{"compound": "(001)-oriented AlAg surface", "space_group": "I4_1/amd, tetragonal", "system": "film 6.3 angstroms in thickness", "method": "r²SCAN", "remark": "doubtful", "D(E) averaged from about 0.2 eV below to about 0.2 eV above EF [states/eV per atom]": 0.385}
{"compound": "(11-20)-oriented AlInSb2 surface", "space_group": "P3m1, trigonal", "system": "film 9.1 angstroms in thickness", "method": "LDA", "remark": "doubtful: it includes the strain energy of another functional's geometry", "surface formation energy [J/m²]": 0.51}
{"compound": "Ta3Mo3N4", "space_group": "P4mm", "system": "(110) surface, 8.6 Å film", "method": "r²SCAN", "remark": "doubtful: it includes the strain energy of another functional's geometry", "surface formation energy [J/m²]": 2.36}
{"compound": "(110)-oriented In4Au surface", "space_group": "Ccce, orthorhombic", "system": "film 8.3 angstroms in thickness", "method": "GGA-PBEsol", "nearest-neighbor distance averaged over all atoms [Å]": 2.769, "slab thickness between the outermost nuclei [Å]": 7.189, "minimum distance between any two atoms [Å]": 2.745}
{"compound": "(11-20)-oriented GaInP2 surface", "space_group": "P3m1, trigonal", "system": "film 8.1 angstroms in thickness", "observed": "bulk Ga0.5In0.5P (alloy, F-43m): band gap = 1.92 eV (298 K, totally disordered alloy, near 1:1 Ga:In)", "method": "GGA-PBE", "computed min. direct gap [eV]": 1.660}
{"compound": "AlGaO3", "space_group": "R3m, rhombohedral", "system": "nanosheet, 1-layer", "method": "MS2", "remark": "doubtful", "electron affinity [eV]": 6.78}
{"compound": "LaYTa2O8", "space_group": "P2", "system": "Cl substituting for O (site 1 of 4), 12.5% Cl", "method": "MS2", "cell spin magnetic moment [μ_B]": 1, "largest single-site spin moment (m_max) [μ_B]": 0.627}
{"compound": "(0001)-oriented beta-Si3N4 surface", "system": "film 5.8 angstroms in thickness", "observed": "Si3N4 (phase not stated): mean surface energy = 1.8 J/m² (clean powder surface)", "method": "LAK", "remark": "doubtful: it includes the strain energy of another functional's geometry", "surface formation energy [J/m²]": 2.89}
{"compound": "(100)-oriented WTaN2 surface", "space_group": "Pmn2_1, orthorhombic", "system": "film 6.1 angstroms in thickness", "method": "GGA-PBEsol", "work function [eV]": 4.14}
{"compound": "(010)-oriented Sr3As4 surface", "space_group": "Fdd2, orthorhombic", "system": "film 13.3 angstroms in thickness", "method": "SCAN", "electron affinity [eV]": 2.65}
{"compound": "Fe5CoNi2", "space_group": "Cmm2", "method": "GGA-PBEsol", "net magnetic moment μ [Bohr magnetons per atom]": 1.83}
{"compound": "(110)-oriented rock-salt SrTe surface", "space_group": "Fm-3m, cubic", "system": "film 11.9 angstroms in thickness", "method": "r²SCAN", "surface formation energy [J/m²]": 0.66}
{"compound": "Ga2InSc2Y2N7", "space_group": "Imm2, orthorhombic", "method": "GGA-PBEsol", "average bond length from Ga to its 6 closest atoms [Å]": 2.215}
{"compound": "(10-10)-oriented Al3Cu2 surface", "space_group": "P-3m1, trigonal", "system": "film 7.2 angstroms in thickness", "method": "LDA", "work function [eV]": 4.63}
{"compound": "Sn4ZnMgO10", "space_group": "Amm2, orthorhombic", "method": "MACE-MPA-0 (machine-learned potential)", "arithmetic mean of the Voigt and Reuss shear moduli [GPa]": 55.80, "aggregate Young's modulus Y (VRH) [GPa]": 147.2, "polycrystalline Poisson's ratio ν (Hill average)": 0.320}
{"compound": "Zn2SSe", "space_group": "P-4m2, tetragonal", "method": "HSE06@PBE", "computed largest eigenvalue gap in the neighborhood of the Fermi level [eV]": 2.668, "computed HOMO-LUMO energy gap ΔEHL [eV]": 2.668}
{"compound": "reidite (ZrSiO4)", "space_group": "I4_1/a, tetragonal", "system": "(001) facet, film 10.6 angstroms in thickness", "method": "HSE06@PBE", "computed min. direct gap [eV]": 6.153}
{"compound": "AgBa2Si3", "space_group": "Fddd, orthorhombic", "method": "PET-OMat-S (machine-learned potential)", "E_f [eV per atom]": -0.43}
{"compound": "Zr5Al2C3", "space_group": "C2/m", "method": "r²SCAN", "D(E) averaged from about 0.4 eV below to about 0.4 eV above EF [states/eV per atom]": 0.298}
{"compound": "Ag3In2BiO6", "space_group": "C2/m", "method": "r2SCAN+rVV10", "bulk modulus K [GPa]": 121}
{"compound": "Bi2In2Ni3", "space_group": "C2/m, monoclinic", "method": "MACE-MPA-0 (machine-learned potential)", "remark": "without LO-TO splitting", "highest-frequency Γ mode without LO–TO splitting [cm-1]": 178}
{"compound": "AlRu2Mo", "space_group": "Fm-3m, cubic", "method": "PET-OMat-S (machine-learned potential)", "frequency of the lowest Γ-point optical mode (negative values denote imaginary frequencies) [cm-1]": 172.3}
{"compound": "Ga8Se5Te3", "system": "sheet", "method": "PBEsol+D3(BJ)", "conduction-band effective mass [mₑ]": 0.16}
{"compound": "Ti4PbSnBa2O12", "space_group": "Amm2, orthorhombic", "method": "SevenNet-l3i5 (machine-learned potential)", "bulk modulus K [GPa]": 64}
{"compound": "zinc-blende AlAs", "space_group": "F-43m, cubic", "observed": "volume = 22.67 Å³/atom (diffraction)", "method": "GGA-PBEsol", "average volume per atom [Å³ per atom]": 22.8}
{"compound": "low cristobalite (SiO2)", "system": "(001) facet, film 7.1 angstroms in thickness", "observed": "bulk SiO2 (amorphous, fused silica): band gap = 9.0 eV (298 K)", "method": "PBE0@PBE", "computed band-gap energy [eV]": 6.22}
{"compound": "Al6MoTi", "space_group": "C2/m, monoclinic", "method": "LDA", "D(E) averaged from about 0.4 eV below to about 0.4 eV above EF [states/eV per atom]": 0.318}
{"compound": "BN", "space_group": "F-43m, cubic", "observed": "formation enthalpy = -266.9 kJ/mol (powder, 298.15 K, fluorine bomb calorimetry)", "method": "GGA-PBE", "E_f [eV per atom]": -1.18}
{"compound": "(100)-oriented Ni2FeMn surface", "space_group": "I-4m2, tetragonal", "system": "film 5.3 angstroms in thickness", "method": "MEAM (force field)", "surface formation energy [J/m²]": 2.04}
{"compound": "(010)-oriented ZrHfSr2N4 surface", "space_group": "C2/m, monoclinic", "system": "film 8.3 angstroms in thickness", "method": "LDA", "remark": "doubtful: it includes the strain energy of another functional's geometry", "surface formation energy [J/m²]": 2.02}
{"compound": "ZnSiPAs", "space_group": "Cc, monoclinic", "system": "Ge_Si center, 1 in every 8 substituted", "method": "HSE06@PBE", "computed largest eigenvalue gap in the neighborhood of the Fermi level [eV]": 1.804, "computed HOMO-LUMO energy gap ΔEHL [eV]": 1.804}
{"compound": "InGaSeTe", "space_group": "P-6m2", "system": "As substituting for Te, 1 in 8", "method": "PBE+D3(BJ)", "lattice constant a [Å]": 4.056, "unit-cell parameter c [Å]": 16.51, "average nearest-neighbor distance at the 3-coordinate dopant site [Å]": 2.450, "relative change in volume per atom [%]": -1.794}